compound, symmetry, case, observed, theory, remark, result
Chevrel-phase Mo3Te4, -, -0.8% (11-20) biaxial strain, -, r2SCAN, -, "energy relative to the unstrained cell 0.553 meV/atom; mean in-plane stress, positive in tension -0.450 GPa"
Y2FeMoCSi2, Cm, -, -, HSE06, -, calculated band gap 0.0 eV
Cd2Y4Au4ZnAgIn6, "Imm2, #44", -, -, r2SCAN, -, energy of formation -0.5 eV per atom
FeSeO, P21/c, at 10 GPa, -, SOGGA, -, volume 11 Å³ per atom
MoCoPt6, P4/mmm, -, -, PBEsol, not the ground state, density 18.93 g/cm³; mean distance to the nearest neighbour 2.731 Å; lattice constant a 3.887 Å; lattice constant c 7.695 Å; mean distance from the Mo site to its 12 nearest neighbours 2.744 Å
Hf4Fe4Cu2Rh2AlIn3, Fmm2, +0.5% biaxial strain in the (001) plane, -, r2SCAN, doubtful, volume 16 Å³ per atom
HfZr3Pt4Pd8, I4/mmm, -, -, PBEsol, -, density of states within about 0.4 eV of the Fermi level 0.461 states/eV per atom
Sn7S2Se2Te3, "C2/m, #12", uniaxial strain ∥ [100]: +3%, -, r2SCAN, -, "energy relative to the unstrained cell 4.962 meV/atom; uniaxial stress, positive in tension 1.799 GPa"
K4NiO4, C2/m, -, -, HSE06, -, largest spin moment on one atom 1.017 μB
Hf2SnS2Se4, "P3m1, #156", pressure: 1 GPa, -, r2SCAN+D3(BJ), -, hole mass (harmonic mean over directions) 0.294 m_e
In3AlGa2P3Sb3, "P31m, #157", -, -, PBEsol, -, lowest optical phonon at the zone centre (negative if imaginary) 44.72 cm⁻¹
Cr3GaC2, "P63/mmc, #194", "[11-20] axis strained by +1%, remaining dimensions unchanged", -, HSEsol, -, calculated band gap 0.0 eV
SnHg2Zn3S6, "C2, #5", -, -, TM, -, calculated band gap 0.0 eV
Ti6IrPd, "Pm-3, #200", -, -, SevenNet-l3i5 (machine-learned potential), -, longitudinal speed of sound in a polycrystal 5.270 km/s; transverse speed of sound in a polycrystal 2.228 km/s; elastic Debye temperature 297.8 K
YAgSTe, "R-3m, #166", -, -, r2SCAN+rVV10, -, mean electron mass 0.60 electron masses
CuCd2InS4, "Cm, #8", -, -, PBEsol, -, calculated band gap 0.0 eV
BaMgMnO4, "I4mm, #107", -, -, PBEsol, doubtful: it relaxed to a cell whose proportions differ from the given one's by over 8%, calculated band gap 0.5 eV
TiV4Cr, F-43m, -, -, r2SCAN, "doubtful: a missing or small moment may come from starting with too little spin, or none", density of states within about 0.2 eV of the Fermi level 1.584 states/eV per atom
NbPt2, "Fd-3m, #227", -, -, PBEsol, -, lowest optical phonon at the zone centre (negative if imaginary) -68.85 cm⁻¹
Pb2HgS2Br2, "C2/m, #12", at the lattice parameters of Pb2HgS2I2, -, rev-vdW-DF2, -, calculated smallest direct gap 2.259 eV
C6Al2Cl10N2S4, P-1, +1% uniaxial strain along [001], "C6Al2Cl10N2S4 (P-1): a = 7.202, b = 7.229, c = 11.284 Å (293 K, X-ray diffraction, on the paper's own axes)", HSE06+D3, -, lattice constant a 7.197 Å; lattice constant b 7.338 Å; lattice constant c 11.44 Å; density 1.913 g/cm³; mean distance to the nearest neighbour 1.758 Å; shortest distance from S to its first shell of neighbours 1.543 Å
IrCo2Ni2Al5, "R3m, #160", -, -, LDA, -, net moment 0.0 μB per atom
Sc3Ni4Zn2, "C2/m, #12", -, -, HISS+SOC, -, calculated band gap 0.0 eV
Sc6TeSe4, C2/m, -, -, r2SCAN, -, calculated band gap 0.0 eV
AuSe, "I4/m, #87", -, AuSe (C2/m): volume 23.02 Å³/atom (diffraction), LDA, -, volume 23 Å³ per atom
Bi2AlS4Cl, C2/m, -, -, vdW-DF3-opt1, doubtful: it relaxed to a cell whose proportions differ from the given one's by over 8%, mean electron mass 0.29 electron masses
K2Ga2As3, P21/c, +1.5% uniaxial strain along [100], -, r2SCAN, -, "hole mass (harmonic mean over directions) 0.401 m_e; energy relative to the unstrained cell 1.276 meV/atom; uniaxial stress, positive in tension 1.032 GPa"
MnAl2PbO6, "R3, #146", -, -, HSE06, not the ground state, energy of formation -2.1 eV per atom
KCaNb2O6, "Cmmm, #65", strained +1.5% in shear between [010] and [001], -, BEEF-vdW, -, density of states within about 0.2 eV of the Fermi level 0.189 states/eV per atom
Bi3SbTe6, "R3m, #160", -, -, r2SCAN+rVV10, -, volume 35 Å³ per atom
Ga3AlN3P, "R3m, #160", -1.5% (0001) biaxial strain, -, B3PW91, -, calculated smallest direct gap 1.243 eV
Y2Pt4ZnGa3, "P-4m2, #115", -, -, LDA (VWN), -, calculated band gap 0.0 eV